Calculated properties

According to PBE0, CuFeSe$_2$ (space group P$\bar{4}$2m, tetragonal) (at the r²SCAN equilibrium geometry) has a calculated least direct gap of 2.28 eV.

According to LDA, CsLu$_7$S$_{11}$ (space group Cmce, orthorhombic) has a volume of 24 Å³ per atom. As measured, CsLu7S11 (Cmce) has a volume of 25.13 Å³/atom (293 K, diffraction).

At the r2SCAN+D4 level, FeOCl (space group Pmmn, orthorhombic) shows an isotropic shear modulus of 26.1 GPa, an isotropic Young's modulus of 64.5 GPa, an isotropic Poisson's ratio of 0.237, an elastic constant C11 of 151 GPa, an elastic constant C12 of 55.8 GPa and an elastic constant C13 of 13.3 GPa.

At the r2SCANh level, ordered scheelite-type Bi$_3$FeMo$_2$O$_{12}$ shows a calculated band gap of 3.3 eV.

According to RPBE, rock-salt ZrC (space group Fm-3m) has a volume of 13 Å³ per atom. As measured, it has a volume of 12.98 Å³/atom (298 K, diffraction).

At the HLE17 level, karrooite (MgTi$_2$O$_5$) (at the r²SCAN equilibrium geometry) shows a calculated band gap of 3.0 eV. Experimentally, it has a band gap of 3.6 eV (298 K).

According to BEEF-vdW, YGa2 (space group P6/mmm) has a lattice constant a of 4.246 Å and a lattice constant c of 4.090 Å. In the lab, it shows a = 4.2, c = 4.1 Å.

At the r2SCAN0 level, GdAgGe (space group P$\bar{6}$2m, hexagonal) (remark: in its own antiferromagnetic order) shows a magnetic moment of 0.0 μB per atom.

According to optB88-vdW, ilmenite-type CoTiO$_3$ has a calculated band gap of 0.1 eV. Measurements on it find a band gap of 2.2 eV.

According to GGA-PBE, BaTi$_5$O$_{11}$ (space group P2$_1$/c, monoclinic) has a calculated least direct gap of 2.73 eV.

According to G₀W₀@HSE06, NaGe$_3$P$_3$ (space group Pmc2$_1$, orthorhombic) (at the r²SCAN equilibrium geometry) has a calculated least direct gap of 2.42 eV.

At the RPBE level, ScF3 (space group Pm-3m) shows an electronic permittivity of 2.21.